Simulation summary

HfBaSb2O8 (C2/m)
functional: G0W0+BSE
binding energy of the lowest direct exciton: 1.323 eV
energy of the lowest bright exciton: 4.149 eV
refractive index at 589 nm with excitons: 1.837

SiGe2 (P-3m1)
functional: AM05
volume: 22 Å³/atom

SrZrPd2 (P4/mmm), -0.5% biaxial strain in the (001) plane
functional: DFT (r2SCAN)
lattice constant a: 3.434 Å
mean distance to the nearest neighbour: 2.949 Å
shortest distance from Zr to its first shell of neighbours: 2.818 Å
longest distance from Zr to its first shell of neighbours: 2.818 Å

ZnTe (P6_3/mmc)
functional: HSE12
volume: 24 Å³/atom
experimental value: ZnTe (F-43m): volume 28.08 Å³/atom (diffraction)

Nb4Hf (R-3m)
functional: DFT (PBEsol)
computed band gap: 0.0 eV

SnPbGe4S2Te4 (Cm)
functional: sX-LDA
remark: doubtful: it includes the strain energy of another functional's geometry
energy of mixing from SnGe2STe2 and PbGe2STe2 in the P3m1 structure: -1.727 meV/atom

InAg2Sm (I4/mmm)
functional: DFT (r2SCAN)
density of states within about 0.4 eV of the Fermi level: 1.127 states/eV per atom
largest spin moment on one atom: 5.560 μB

AuBa2P (Fm-3m), +1.5% biaxial (111) strain at constant perpendicular cell length
functional: PBEsol+D3
computed smallest direct gap: 0.736 eV

Ti3NbSb2P2 (P3m1), under uniaxial strain of +3% in the [0001] direction, other dimensions fixed
functional: DFT (r2SCAN)
density of states within about 0.2 eV of the Fermi level: 0.439 states/eV per atom
energy relative to the unstrained cell: 10.19 meV/atom
uniaxial stress, positive in tension: 5.750 GPa

KRbCl2F2 (Cmcm)
functional: DFT (r2SCAN)
static dielectric constant: 8

Hf4N (Pm-3m)
functional: hybrid DFT (HSE06)
volume: 18 Å³/atom

NiCo7Ti4 (P2/m)
functional: HSE03
computed band gap: 0.0 eV

InAu3 (Pmmn), (001) in-plane biaxial strain of +1.5%
functional: MACE-MPA-0 (machine-learned potential)
energy relative to the unstrained cell: 1.705 meV/atom
mean in-plane stress, positive in tension: 0.935 GPa

Al2Ru5W2Ti (P4/mmm)
functional: DFT (PBEsol)
volume: 14 Å³/atom

Ba2CoI6 (C2/m)
functional: r2SCAN+rVV10
density: 5.283 g/cm³
mean distance to the nearest neighbour: 3.051 Å
lattice constant a: 14.02 Å
lattice constant b: 4.639 Å
lattice constant c: 10.59 Å
β of the conventional cell: 92.12 °

GaSbO4 (P2_1/c)
functional: hybrid DFT (HSE06)
computed band gap: 3.2 eV

GeSi2 (I4_1/amd)
functional: DFT (r2SCAN)
lowest optical phonon at the zone centre (negative if imaginary): 111.0 cm⁻¹
mean lattice thermal conductivity at 300 K: 71.56 W/(m K)
lattice thermal conductivity across the c axis at 300 K: 80.84 W/(m K)
mean lattice thermal conductivity at 300 K with a single isotope of each element: 83.98 W/(m K)

Ruddlesden-Popper ZrBa2O4, at a pressure of 9 GPa
functional: SOGGA
computed smallest direct gap: 3.081 eV

SnGe3Si6 (Imm2), +3% biaxial (100) strain at constant perpendicular cell length
functional: DFT (PBEsol)
energy relative to the unstrained cell: 22.59 meV/atom
mean in-plane stress, positive in tension: 5.129 GPa

NaIn3P2Te2 (P-4m2), -3% biaxial strain in the (001) plane
functional: r2SCAN+rVV10
energy relative to the unstrained cell: 11.62 meV/atom
mean in-plane stress, positive in tension: -2.084 GPa

Ni2RuFeY4 (I4/mmm)
functional: optB88-vdW
density of states within about 0.4 eV of the Fermi level: 0.653 states/eV per atom

Sn7Ge6Pb3 (Pm)
functional: r2SCAN+rVV10
volume: 31 Å³/atom

IrNaRbCsCl6 (F-43m)
functional: DFT (r2SCAN)
volume: 27 Å³/atom

VZr2Si2 (P4/mbm)
functional: vdW-DF-cx
density of states within about 0.2 eV of the Fermi level: 0.581 states/eV per atom